## MgAl4As4Se in R3m, rhombohedral
DFT-LDA results
directional harmonic mean hole mass ⟨1/mh*⟩⁻¹: 0.312 mₑ

## K4Br2IClF4 in Amm2
r2SCAN+SOC results
calculated minimum direct band gap: 2.094 eV

## cubic KTaO3, initial space group P4mm
hybrid DFT (HSE06) results
calculated minimum direct band gap: 4.173 eV
measured: smallest direct gap = 4.35 eV (single crystal, spectroscopic ellipsometry)

## NaCaCoH6 in F-43m
LAK results
V/N: 9.4 Å³ per atom

## CO2 in R-3m, rhombohedral, at 6 gigapascals
DD-PBE0 results
calculated minimum direct band gap: 12.25 eV

## Mo5W in C2/m, monoclinic, cell parameters taken from Mn5W
DFT (PBEsol) results
mean density of states in a window of roughly ±0.2 eV centred on EF: 0.597 states/eV per atom

## BaCaAuAg in F-43m
DFT (PBEsol) results
formation energy: -0.42 eV/atom

## RbKS in F-43m, cubic
DFT (PBEsol) results
incompressibility: 19 GPa

## CsRbHOCl in P1, triclinic, +1.5% equibiaxial strain in (001), other strain components zero
DFT (PBEsol) results
remark: without LO-TO splitting
ω_max(Γ): 3652 cm^-1

## Cd4MgBeSe5Te in Cm, monoclinic
DFT (PBEsol) results
directional harmonic mean hole mass ⟨1/mh*⟩⁻¹: 0.292 mₑ
GH: 16.61 GPa
polycrystalline Young's modulus (Hill): 44.92 GPa
Poisson's ratio (Hill): 0.352
aggregate compressional wave velocity VP: 3.737 km/s

## KBe4As3 in P4/mmm
DFT (PBEsol) results
incompressibility: 48 GPa

## Ni2Ta4S7O5 in Amm2, orthorhombic
r2SCAN+rVV10 results
net magnetic moment μ: 0.06 μB/atom

## BaCaMgTe3 in Cmcm, orthorhombic, (100) biaxial strain, ε = +3%
DFT (PBEsol) results
calculated minimum direct band gap: 1.605 eV

## Hf2Zr2CN3 in Cmmm, orthorhombic
GAM results
mean density of states in a window of roughly ±0.2 eV centred on EF: 0.265 states/eV per atom

## Ta2NbV2N5 in P3m1, trigonal
PET-OMAD-S (machine-learned potential) results
V/N: 9.8 Å³ per atom

## SrMg2H6 in P-31m, trigonal
HISS results
lowest optical-branch frequency at the BZ center (negative for an imaginary mode): 123.2 cm^-1

## Sb2SeSTe in Cc, monoclinic
DFT (PBEsol) results
directional harmonic mean hole mass ⟨1/mh*⟩⁻¹: 0.487 mₑ
GH: 10.38 GPa
polycrystalline Young's modulus (Hill): 25.53 GPa
Poisson's ratio (Hill): 0.230
aggregate compressional wave velocity VP: 2.311 km/s

## Cs2YbCl4 in I4/mmm, tetragonal
DFT (r2SCAN) results
V/N: 35.8 Å³ per atom

## PtRh2Cu in Cmmm, orthorhombic
PBEsol+DMFT results
calculated band gap: 0.00 eV

## Al2B2P3Sb in R3m
r2SCAN0 results
calculated band gap: 2.01 eV

## PtN2O2 in R-3m, rhombohedral, at 1 gigapascals
r2SCAN+D3(BJ) results
remark: without LO-TO splitting
ω_max(Γ): 2422 cm^-1

## ordered Cd0.625Hg0.375S in P3m1, trigonal, (0001) biaxial strain, ε = -1%
r2SCAN50 results
calculated band gap: 3.67 eV

## Ga4Al2N4SbP in Cm, +3% biaxial strain in the (100) plane
r2SCAN+SOC results
mean density of states in a window of roughly ±0.4 eV centred on EF: 0.091 states/eV per atom
strain energy per atom: 23.51 meV per atom
average in-plane normal stress (+ tensile, − compressive): 8.122 GPa

## YNi4Ga in Cmmm, orthorhombic
hybrid DFT (HSE06) results
formation energy: -0.46 eV/atom

## Hg2ZnSe3 in Imm2, orthorhombic
CAM-B3LYP results
calculated band gap: 2.77 eV

## Nb4WMo3 in P4/mmm
PET-MAD-S 1.6 (machine-learned potential) results
remark: without LO-TO splitting
ω_max(Γ): 226 cm^-1

## K2Li4PSb in Pmm2
optPBE-vdW results
formation energy: -0.61 eV/atom

## Mg2HgO3 in R-3m, rhombohedral
r2SCAN+D3(BJ)-ATM results
CBM effective mass: 0.41 mₑ

## LaV2CoIr in Cmcm, orthorhombic, cell parameters taken from LaTi2CoIr
MACE-MPA-0 (machine-learned potential) results
remark: without LO-TO splitting
ω_max(Γ): 224 cm^-1

## Ta2HfMoP4 in P3m1
DFT (PBEsol) results
remark: doubtful
bulk resistivity at room temperature: 48.2 μΩ·cm

## AgScS2 in I-42d, tetragonal
WC results
calculated band gap: 1.77 eV

## Mn5Pb in Cmmm, orthorhombic
DFT (PBEsol) results
lowest optical-branch frequency at the BZ center (negative for an imaginary mode): 114.2 cm^-1